| Formula | Symmetry | System | Functional | Computed Eg [eV] | measured |
|---|---|---|---|---|---|
| tetragonal HfSnS4 | I41/a | (110)-oriented surface, film thickness 4.4 Å | WC | 1.20 | - |
| alpha-PbO2-type SnO2 | Pbcn | (100) surface, 9.6 Å film | HSE06 | 2.34 | SnO2 (Pbcn): band gap = 3.79 eV (film, (100) face, optical transmittance) |
| hexagonal Y3ScB8 | P6/mmm | - | rSCAN | 0.00 | - |
| Al2O3 | - | (0001) film, about 9 Å thick, with In for the outermost Al | PBE | 2.11 | - |
| rhombohedral InGaO3 | R3c | - | HSE06@PBE | 3.31 | InGaO3 (β-Ga2O3 type, C2/m): band gap = 3.3 eV (approximate) |
| rhombohedral BiSbTe3 | R3m | 2D sheet, number of layers: 2 | LDA | 0.41 | - |
| CdI2-type magnesium bromide | - | 2D sheet, number of layers: 4 | LDA | 4.23 | bulk MgBr2 (P-3m1): band gap = 8.2 eV |
| wurtzite GaAs | P63mc | (11-20) surface, 6.0 Å film | PBEsol | 0.82 | bulk GaAs (zincblende, F-43m): band gap = 1.43 eV |
| γ-germanium(IV) nitride | Fd-3m | - | PBE | 1.90 | - |
| hexagonal boron nitride | P-6m2 | 2D sheet, number of layers: 2 | HSE06@PBE | 5.72 | BN (P-6m2): optical gap = 6.1 eV (film, 1 layer, 10 K, deep-UV reflectance and photoluminescence) |
| rhombohedral InGaS3 | R3c | - | HSE06@PBE | 1.29 | InGaS3 (P61): band gap = 2.73 eV (imaging spectroscopic ellipsometry) |
| rhombohedral Cd2SeTe | R3m | (11-20)-oriented surface, film thickness 8.9 Å | PBEsol | 1.32 | - |